Computed values

## S3Sc2 (space group C2/m), +0.5% uniaxial strain along [010]
GGA-PBE results
V/N: 21.4 Å3/atom

## Ca2O6PbSn (space group P4/mmm)
GGA-PBE results
remark: doubtful: it includes the strain energy of another functional's geometry
heat of formation: -1.65 eV/atom

## Sc2GaAlS6 (space group Cm)
GGA-PBEsol results
electron effective mass m*: 0.40 m0

## HfTe2 (space group P-3m1), -4.5% uniaxial strain along [1-100], other dimensions held
optB88-vdW results
N(E) within ~0.2 eV of EF: 0.214 states/eV per atom
average Fermi velocity: 4.588 10⁵ m/s
E_strained − E_unstrained: 18.47 meV/atom
uniaxial stress (tension positive): -4.170 GPa

## CHfN2Ti2 (space group P3m1)
RPBE results
heat of formation: -1.33 eV/atom

## MgO8Rh4 (space group R3m)
MACE-MPA-0 (machine-learned potential) results
GH: 28.47 GPa
Hill-averaged Young's modulus: 78.82 GPa
elastic stiffness coefficient c11: 174.3 GPa
elastic stiffness coefficient c12: 108.3 GPa
elastic stiffness coefficient c13: 84.98 GPa
elastic stiffness coefficient c33: 135.1 GPa

## BiKO6Zr2 (space group Pmm2), at 5 GPa
GGA-PBE results
unit-cell parameter a: 4.092 Å
b: 8.325 Å
cell length c: 4.187 Å
crystallographic density Dx: 6.130 g/cc
mean nearest-neighbour distance: 2.143 Å
shortest O–X distance (X in the first shell): 1.983 Å

## KAg2SbS4 (space group I-42m)
GGA-PBE results
softest optical mode frequency at q = 0 (negative if unstable): 14.55 cm⁻¹

## Pd6ScTa (space group P4/mmm)
GGA-PBE results
calculated energy gap: 0.00 eV

## Cd2S2SeZn (space group P3m1)
r²SCAN results
V/N: 24.4 Å3/atom

## NbO4V (space group Cmmm), +0.5% biaxial strain in the (001) plane
GGA-PBEsol results
V/N: 10.9 Å3/atom

## CO4Si (space group P2), -3.6% biaxial strain in the (010) plane, other dimensions held
GGA-PBEsol results
mean nearest-neighbour distance: 1.431 Å
shortest C–X distance (X in the first shell): 1.350 Å
distance from carbon to the furthest atom in its first coordination sphere: 1.420 Å

## NbRu2Al (space group Fm-3m)
optB88-vdW results
V/N: 14.9 Å3/atom
experiment: volume 14.43 Å³/atom (diffraction)

## PtAgCu2 (space group P2/m), +1% biaxial strain in the (001) plane
GGA-PBEsol results
V/N: 14.0 Å3/atom

## C15 LaNi2 (space group Fd-3m), -4.5% biaxial strain in the (001) plane, other dimensions held
PET-OMAD-S (machine-learned potential) results
softest optical mode frequency at q = 0 (negative if unstable): 114.1 cm⁻¹

## BiSbSe2Te (space group R3m), -1.2% biaxial strain in the (0001) plane
PBE+D3(BJ) results
calculated energy gap: 0.39 eV
experiment: unstrained BiSbSe2Te (alloy, R-3m): band gap 0.26 eV (5 K, onset of infrared transmittance)